Computed values

hexagonal close-packed thulium by r2SCAN+D4 -> longitudinal speed of sound 3.13 km/s, transverse speed of sound 1.90 km/s, Debye temperature 200 K; vs expt.: longitudinal speed of sound 3.009 km/s (293 K), transverse speed of sound 1.809 km/s (293 K), Debye temperature 200 K (compiled low-temperature limit)
GdAgGe (P-62m) by revPBE+D3 -> longitudinal speed of sound 4.24 km/s, transverse speed of sound 2.46 km/s, Debye temperature 298 K